Computed values

Q: What does GFN1-xTB (tight binding) give for Ga4SbAs3 (space group P-43m)?
A: The mean atomic volume is 25 A^3/atom.

Q: What does LDA give for fluorite-type CoSi2 (space group Fm-3m) (-1.2% uniaxial strain along [111])?
A: The mean atomic volume is 12 A^3/atom.
In experiments on unstrained CoSi2 (Fm-3m), the volume is 12.87 Å³/atom (diffraction).

Task: estimate the GGA-PBE result for ordered K0.5Li0.5HO (space group Amm2).
Answer: mean atomic volume 13 A^3/atom

Task: estimate the MACE-MPA-0 (machine-learned potential) result for TiRuO$_{3}$ (space group R3c, rhombohedral) ((0001) biaxial strain, ε = -1%).
Answer: mean atomic volume 10 A^3/atom

Task: estimate the r²SCAN result for m-ZrO$_{2}$.
Answer: mean atomic volume 12 A^3/atom
In the lab, ZrO2 (P21/c) shows a volume of 11.73 Å³/atom (298 K, diffraction).

Task: estimate the GGA-PBEsol result for GeCSe$_{4}$ (space group C2/m, monoclinic) (at p = 6 GPa).
Answer: mean atomic volume 20 A^3/atom

Task: estimate the AM05 result for L12 HfRh$_{3}$ ((001) biaxial strain, ε = -1.2%).
Answer: mean atomic volume 14 A^3/atom
In the lab, unstrained HfRh3 (Pm-3m) shows a volume of 14.96 Å³/atom (diffraction).

Task: estimate the SevenNet-l3i5 (machine-learned potential) result for Ni$_{4}$AgCuSn$_{2}$ (space group P4/mmm, tetragonal) ((100) biaxial strain, ε = -2%).
Answer: mean atomic volume 14 A^3/atom

Task: estimate the GGA-PBEsol result for Nb2NAsO (space group P2/m) (at 4 GPa).
Answer: mean atomic volume 17 A^3/atom

Task: estimate the MACE-MPA-0+D3(BJ) (machine-learned potential) result for orthorhombic-I HfO$_{2}$.
Answer: mean atomic volume 12 A^3/atom
In the lab, HfO2 (Pbca) shows a volume of 11.04 Å³/atom (diffraction).

Q: What does WC give for LuIn$_{3}$ (space group Pm-3m, cubic)?
A: The mean atomic volume is 23 A^3/atom.
When it is measured, the volume is 23.59 Å³/atom (diffraction).

Task: estimate the r²SCAN result for InGaS$_{3}$ (space group R3c, rhombohedral) ((0001) biaxial strain, ε = +1.5%).
Answer: mean atomic volume 21 A^3/atom

Task: estimate the SevenNet-l3i5 (machine-learned potential) result for PtNi3Si4 (space group Pmc21).
Answer: mean atomic volume 13 A^3/atom

Task: estimate the PET-OMat-S (machine-learned potential) result for Ni$_{2}$HgSn (space group P6mm, hexagonal).
Answer: mean atomic volume 18 A^3/atom

Q: What does PBE+U give for NaLaCo$_{2}$F$_{8}$ (space group I422, tetragonal)?
A: The mean atomic volume is 14 A^3/atom.

Q: What does PET-OMat-S (machine-learned potential) give for AlGa$_{3}$N$_{2}$P$_{2}$ (space group P3m1, trigonal)?
A: The mean atomic volume is 16 A^3/atom.

Q: What does SevenNet-l3i5 (machine-learned potential) give for Rb$_{3}$Na$_{2}$Br$_{5}$ (space group I4/mmm, tetragonal) (at p = 6 GPa)?
A: The mean atomic volume is 29 A^3/atom.

Q: What does GGA-PBEsol give for Fe$_{3}$Se$_{4}$ (space group C2/m, monoclinic)?
A: The mean atomic volume is 15 A^3/atom.
As measured, it has a volume of 17.70 Å³/atom (diffraction).

Q: What does GGA-PBEsol give for Ga2Al3P4As (space group Imm2)?
A: The mean atomic volume is 21 A^3/atom.

Q: What does SevenNet-0 (machine-learned potential) give for SnSi2CO8 (space group P-4m2)?
A: The mean atomic volume is 18 A^3/atom.

Q: What does LDA give for Zn5S4Se (space group R3m)?
A: The mean atomic volume is 20 A^3/atom.

Task: estimate the PET-MAD-S 1.6 (machine-learned potential) result for ordered CdS0.25Se0.25Te0.5 (space group Pmm2).
Answer: mean atomic volume 25 A^3/atom

Task: estimate the rev-vdW-DF2 result for FeS (space group P4/nmm, tetragonal).
Answer: mean atomic volume 16 A^3/atom
In experiments on FeS (P4/nmm), the volume is 16.98 Å³/atom (diffraction).

Task: estimate the r²SCAN result for hcp Mg (space group P6$_{3}$/mmc, hexagonal) ((10-10) biaxial strain, ε = +3%).
Answer: mean atomic volume 23 A^3/atom
Experiment gives unstrained Mg (P63/mmc) a volume of 23.24 Å³/atom (diffraction).